Simulation summary

compound; symmetry; case; theory; remark; theoretical band gap [eV]; lab value
O3 Sc2; P6_3/mmc; -; DFT-HSE06; -; 4.7; O3 Sc2 (bixbyite, Ia-3): band gap = 6.3 eV
Al2 Fe1 Sc1; Cmcm; spins ferromagnetic; DFT-r2SCAN; -; 0.0; -
Pb5 Se7 Sn2; Immm; Immm order with 48% unlike pairs; DFT-r2SCAN; -; 0.2; -
Al8 Nb1 Ni2; Immm; +4.5% biaxial strain in the (100) plane, other dimensions held; DFT-r2SCAN; -; 0.0; -
Ca2 Se2 Te1; I4/mmm; -; PBE0; -; 1.6; -
CoNi; Pmma; at 20 GPa; DFT-HSE06; -; 0.0; -
La3CuO6; P2/m; -; DFT-PBEsol; doubtful: two programs disagree under PBEsol; 0.7; -
Cd2 O8 Si1 Sn2; C2/m; at 10 GPa; HSE06@PBE; doubtful: the cells may differ in a second way, such as a distortion that only some of them made, so their differences needn't come from the stated change; 2.7; -
Xe; Fm-3m; -; TPSS; -; 6.8; Xe (solid): band gap = 9.28 eV (Wannier exciton series limit, exciton absorption spectra)
O1 S1 Y1; Cm; Cm order with 82% unlike pairs; DFT-HSE06; -; 3.7; -
Ag2HgSiS4; Pmn21; -1.5% biaxial strain in the (001) plane; evGW0@r²SCAN; -; 1.7; -
Mn2 Sc1 Zn4; I4/mmm; -; HISS; not the ground state; 0.0; -
D019 MoIr3; -; -1.5% biaxial strain in the (0001) plane; WC; -; 0.0; -
Ag1 La1 Se1; P4/nmm; -; DFT-HSE06; -; 0.0; -
C4H8N2O2Se; P-1; at 4.5 GPa; OFR2; -; 2.2; -
Mo15 Se19 Sn2; R-3c; -1% biaxial strain in the (0001) plane; GFN1-xTB (tight binding); -; 0.0; -
Fe2CoB2; Immm; at 15 GPa; DFT (LDA); -; 0.0; -
Cd2 Se3 Te1 Zn2; C2; +1% biaxial strain in the (001) plane, other dimensions held; GW (G0W0@r²SCAN); -; 1.6; -
Pb7 S5 Se2; R-3m; -; DFT-HSE06; -; 0.8; -
Mn2 Sc1; Fd-3m; on the lattice of ScOs2; DFT-HSE06; -; 0.0; -
Ge6S3Se2Te; Cm; +2.4% biaxial strain in the (001) plane, other dimensions held; WC; -; 0.4; -
Au3 Cu1 Re1; C2/c; -; HSE12s; -; 0.0; -
CrAsSiO; Pmmn; spins up-down-up-down; DFT-HSE06; -; 0.0; -
Cr1 Sb2 Zr6; P-62m; -0.5% uniaxial strain along [1-100]; HISS; -; 0.0; -
Ca1 S1 Se1 Y1; R3m; -; BEEF-vdW; -; 0.0; -
C6H18SSi2; C2/c; at 4 GPa; DSH; -; 8.2; -
Sc3TiSn2N2; P3m1; +1.6% biaxial strain in the (0001) plane; DFT-HSE06; -; 0.0; -
Ga2 S1 Te2; C2/m; +1.2% shear strain between [001] and [010]; r²SCAN+D3(BJ); -; 1.1; -
Cd1 Pb3 Zr5; P6_3/mcm; -0.5% biaxial strain in the (0001) plane; DFT-r2SCAN; -; 0.0; -
Au1 Cu1 Sn1; I4/mmm; +3.6% uniaxial strain along [100]; DFT-HSE06; -; 0.0; -
Cd1 Ge1 P2; P-4m2; on the lattice of CdSnP2; DFT-HSE06; -; 0.0; unstrained Cd1 Ge1 P2 (I-42d): band gap = 1.8 eV
Cd1 Cu2 Se1 Sn1 Te3; Cm; -; HSE12s; -; 0.7; -